Calculated properties

r2SCAN meta-GGA predicts that the P$_{\mathrm{C}}$ defect (next to 4 Ge) in ordered Sn$_{0.5}$Ge$_{2.5}$C [Cm] (1 in 8) has an a-axis lattice constant of 12.11 Å, a lattice constant b of 3.801 Å, a c-axis lattice parameter of 6.526 Å, an average distance from the dopant site to its 4 nearest neighbors of 2.412 Å and a volume change per atom of 3.360 %.
r2SCAN meta-GGA gives MnFeAl$_{12}$ [Amm2] an a-axis lattice constant of 8.689 Å, a lattice constant b of 7.438 Å and a c-axis lattice parameter of 6.407 Å.
r2SCAN meta-GGA gives the Mn$_{\mathrm{Mo}}$ defect in TiMo$_{2}$ [Fd-3m] (1 in 16) an a-axis lattice constant of 7.344 Å, an average distance from the dopant site to its 6 nearest neighbors of 2.523 Å and a volume change per atom of -1.581 %.
r2SCAN meta-GGA predicts that the C$_{\mathrm{O}}$ defect in γ-Ni$_{2}$SiO$_{4}$ (3.12% C) has an a-axis lattice constant of 8.047 Å, an average nearest-neighbor distance at the doped site of 1.896 Å and a volume change per atom of 0.209 %.
r2SCAN meta-GGA gives a 2D form of V$_{2}$Se$_{3}$ an a-axis lattice constant of 3.213 Å, a lattice constant b of 18.74 Å and a distance between the outermost atomic planes of 4.439 Å.
r²SCAN+D3(BJ) predicts that AgC4N3 [Ima2] has an a-axis lattice constant of 7.853 Å and a c-axis lattice parameter of 6.375 Å. Measurements on it find a = 8.008, b = 10.072, c = 6.228 Å (single crystal, 250 K, single-crystal X-ray diffraction, on the paper's own axes).
r2SCAN meta-GGA predicts that the Pd$_{\mathrm{Ir}}$ defect in HfIrCu$_{4}$ [F-43m] (1 in 4) has an a-axis lattice constant of 6.803 Å, an average distance from the dopant site to its 16 nearest neighbors of 2.862 Å and a volume change per atom of 0.494 %.
r2SCAN meta-GGA predicts that MgAg3 [C2/m] has an a-axis lattice constant of 5.854 Å, a lattice constant b of 5.854 Å and a c-axis lattice parameter of 8.646 Å.
r2SCAN meta-GGA predicts that ZrAu$_{6}$Ag [C2/m] has an a-axis lattice constant of 9.197 Å, a lattice constant b of 4.167 Å and a c-axis lattice parameter of 8.443 Å.
r2SCAN meta-GGA gives the Zr$_{\mathrm{Hf}}$ defect in Hf$_{2}$Ta$_{2}$V$_{3}$C$_{7}$ [R-3m] (25% Zr) an a-axis lattice constant of 3.117 Å, a c-axis lattice parameter of 52.91 Å, an average distance from the dopant site to its 6 nearest neighbors of 2.300 Å and a volume change per atom of 0.352 %.
r2SCAN meta-GGA predicts that the Te$_{\mathrm{Se}}$ defect (site 1 of 6) in Cd$_{4}$GeSe$_{6}$ [Cc] (1 in 24) has an a-axis lattice constant of 13.03 Å, a lattice constant b of 7.567 Å, a c-axis lattice parameter of 13.02 Å, an average distance from the dopant site to its 3 nearest neighbors of 2.739 Å and a volume change per atom of 1.143 %.
DFT (PBEsol) predicts that Sn$_{2}$Ge$_{4}$SeTe$_{5}$ [P3m1] has an a-axis lattice constant of 4.203 Å and a c-axis lattice parameter of 21.11 Å.
r2SCAN meta-GGA predicts that the Cl$_{\mathrm{N}}$ defect (site 4 of 4) in Hf$_{5}$TiN$_{6}$ [P2/m] (1 in 12) has an a-axis lattice constant of 5.577 Å, a lattice constant b of 3.215 Å, a c-axis lattice parameter of 7.876 Å, an average distance from the dopant site to its 6 nearest neighbors of 2.519 Å and a volume change per atom of 4.214 %.
DFT (PBEsol) predicts that the S$_{\mathrm{N}}$ defect (next to 3 Al and 3 Y) in Y$_{3}$Sc$_{2}$Al$_{2}$N$_{7}$ [C2/m] (1 in 21) has an a-axis lattice constant of 5.624 Å, a lattice constant b of 3.234 Å, a c-axis lattice parameter of 18.51 Å, an average distance from the dopant site to its 6 nearest neighbors of 2.523 Å and a volume change per atom of 2.535 %.
r2SCAN meta-GGA predicts that La$_{6}$NSe$_{3}$S$_{2}$ [C2/m] has an a-axis lattice constant of 7.186 Å, a lattice constant b of 12.43 Å, a c-axis lattice parameter of 7.323 Å, a density of 6.168 g/cm3, a mean nearest-neighbour distance of 2.814 Å and a cell angle beta (conventional cell) of 109.1 deg.
r2SCAN meta-GGA gives PbO$_{2}$ [I4/m] an a-axis lattice constant of 11.22 Å, a c-axis lattice parameter of 3.388 Å, a density of 7.454 g/cm3, a mean nearest-neighbour distance of 2.170 Å and a separation of the closest pair of atoms of 2.157 Å. Experimentally, PbO2 (plattnerite, P42/mnm) has a density of 9.375 g/cm³ (given as specific gravity).
r2SCAN meta-GGA predicts that ordered Y$_{2}$Hf$_{0.5}$Zr$_{0.5}$O$_{5}$ [P-1] has an a-axis lattice constant of 5.500 Å, a lattice constant b of 6.493 Å and a c-axis lattice parameter of 7.647 Å.
HSE06 hybrid DFT gives Sc substituting for Lu (site 4 of 4) in Lu4Zr3O12 [P1] (12.5% Sc) an a-axis lattice constant of 6.302 Å, a lattice constant b of 6.269 Å, a c-axis lattice parameter of 6.309 Å, an average distance from the dopant site to its 7 nearest neighbors of 2.246 Å and a volume change per atom of -0.956 %.
r2SCAN meta-GGA predicts that the Pt$_{\mathrm{Pd}}$ defect (4-fold site) in Co$_{3}$Pd$_{2}$CuSe$_{8}$ [R3m] (1 in 4) has an a-axis lattice constant of 7.083 Å, a c-axis lattice parameter of 17.93 Å, an average distance from the dopant site to its 4 nearest neighbors of 2.421 Å and a volume change per atom of -0.137 %.
r2SCAN meta-GGA gives rocksalt HgS [Fm-3m] an a-axis lattice constant of 5.530 Å, a density of 9.138 g/cm3, a mean nearest-neighbour distance of 2.765 Å and a mean Hg–neighbor distance (6 nearest neighbors) of 2.765 Å. In experiments on HgS (cinnabar, P3121), the density is 8.18 g/cm³ (298 K, approximate).
r2SCAN meta-GGA gives Sc$_{5}$As$_{4}$S [Immm] an a-axis lattice constant of 3.844 Å, a lattice constant b of 5.432 Å, a c-axis lattice parameter of 19.21 Å, a density of 4.609 g/cm3, a mean nearest-neighbour distance of 2.704 Å and a mean As–neighbor distance (6 nearest neighbors) of 2.716 Å.
r2SCAN meta-GGA predicts that In3AlN3As [P3m1] has an a-axis lattice constant of 3.646 Å and a c-axis lattice parameter of 11.88 Å.
r2SCAN meta-GGA gives the Br$_{\mathrm{Te}}$ defect (site 4 of 4) in ordered CdS$_{0.125}$Te$_{0.875}$ [Amm2] (1 in 14) an a-axis lattice constant of 9.229 Å, a lattice constant b of 9.206 Å, a c-axis lattice parameter of 12.87 Å, an average distance from the dopant site to its 4 nearest neighbors of 2.944 Å and a volume change per atom of 0.750 %.
r2SCAN meta-GGA predicts that the Al$_{\mathrm{Pt}}$ defect in MgPtIn$_{4}$ [I4/mcm] (1 in 4) has an a-axis lattice constant of 6.987 Å, a c-axis lattice parameter of 11.11 Å, an average distance from the dopant site to its 10 nearest neighbors of 2.977 Å and a volume change per atom of 2.077 %.